Simulation summary

Cd$_{2}$MgHg$_{2}$ZnS$_{6}$ (space group Cm)
functional: PBEsol
remark: doubtful
static dielectric constant ε$_{0}$: 11

wurtzite GaN (space group P63mc), +2.4% uniaxial strain along [1-100], other dimensions held
functional: PET-OMat-S (machine-learned potential)
E$_{strain}$: 6.980 meV atom⁻¹
uniaxial normal stress (compression negative): 7.719 GPa

MoVN2 (space group P-6)
functional: PBEsol
computed band gap E$_{g}$: 0.0 eV

ordered Zn$_{0.5}$Cd$_{0.25}$Hg$_{0.25}$S$_{0.75}$Se$_{0.25}$ (space group Pm), +2.4% (001) biaxial strain, out-of-plane dimension fixed
functional: evGW0@r2SCAN
computed minimum direct band gap: 1.483 eV

AgInI$_{4}$ (space group I$\bar{4}$), under 3 GPa pressure
functional: HSE06
lowest zone-center optical phonon frequency (negative if imaginary): 36.93 1/cm

Be1 Hg1 S4 Zn2 (space group #160)
functional: B3LYP
computed minimum direct band gap: 2.200 eV

CaRhAl5 (space group P4/mmm)
functional: OFR2
heat of formation: -0.5 eV/atom

InGa2P2Bi (space group Cm)
functional: PBEsol
heat of formation: -0.1 eV/atom

MgTiIrRh (space group F$\bar{4}$3m)
functional: HSE06
bulk modulus B$_{0}$: 204 GPa

Rh$_{2}$Ga$_{2}$Ge (space group P$\bar{3}$m1)
functional: r2SCAN+rVV10
density of electronic states g(E) within roughly 0.2 eV on either side of the Fermi level: 0.450 states/eV per atom

Co$_{2}$HfGa (space group P4/mmm)
functional: r2SCAN
lattice parameter a: 4.030 Å
unit-cell edge length c: 3.297 Å
density: 11.35 g/cm³
mean NN distance: 2.603 Å
shortest center-to-vertex distance in the Ga coordination polyhedron: 2.603 Å
distance from Ga to its farthest first-shell neighbor: 2.850 Å

Hf5TiSn2 (space group I4/mmm)
functional: PBEsol
density of electronic states g(E) within roughly 0.4 eV on either side of the Fermi level: 1.122 states/eV per atom
shear modulus (VRH average): 49.89 GPa
modulus of elasticity (Hill average): 131.4 GPa
C$_{11}$: 208.2 GPa
C$_{12}$: 41.69 GPa
C$_{13}$: 105.8 GPa

molybdenum diselenide (MoSe$_{2}$) (space group P$\bar{6}$m2)
functional: revPBE0
computed band gap E$_{g}$: 2.5 eV
measured: MoSe2 (P-6m2): optical gap = 1.57 eV (film, 1 layer, 300 K, micro-photoluminescence)

LuMoO$_{4}$Br (space group P$\bar{1}$), under uniaxial strain of +0.8% in the [001] direction
functional: PET-OMAD-S (machine-learned potential)
lowest zone-center optical phonon frequency (negative if imaginary): 45.56 1/cm

ordered Cd$_{0.25}$Hg$_{0.25}$Zn$_{0.5}$Se (space group Cm)
functional: HSE06
shortest center-to-vertex distance in the Cd coordination polyhedron: 2.636 Å
distance from Cd to its farthest first-shell neighbor: 2.645 Å

Ca2CuSi (space group Fm-3m)
functional: PBEsol
heat of formation: -0.2 eV/atom

PdGa (space group P2$_{1}$3)
functional: PBEsol
heat of formation: -0.7 eV/atom
measured: formation enthalpy = -143 kJ/mol (give or take 0.024, by high-temperature direct synthesis calorimetry)

CdSnPAs (space group R3m)
functional: PET-OMAD-S (machine-learned potential)
V/N: 27 A^3/atom

Ba$_{2}$SrNa (space group P4mm)
functional: PET-MAD-S 1.6 (machine-learned potential)
C$_{44}$: 8.55 GPa
ν$_{H}$: 0.203
v$_{L}$ (polycrystal): 2.415 km/s
polycrystalline shear wave velocity: 1.473 km/s
θ$_{D}$ from elastic constants: 126.5 K

RhPt2Sn (space group P4/mmm), -2.4% uniaxial strain along [110]
functional: PET-OMat-S (machine-learned potential)
V/N: 16 A^3/atom

Ba$_{2}$Zn$_{2}$O$_{2}$SeTe (space group P3m1)
functional: SevenNet-0 (machine-learned potential)
bulk modulus B$_{0}$: 48 GPa

GeIn2Te4 (space group R-3m), on the lattice of GeBi2Te4
functional: rVV10
lowest zone-center optical phonon frequency (negative if imaginary): -69.22 1/cm

MnZn12 (space group Im-3)
functional: HSE06
computed band gap E$_{g}$: 0.0 eV

Cs2CaO2 (space group P-3m1)
functional: r2SCAN
V/N: 24 A^3/atom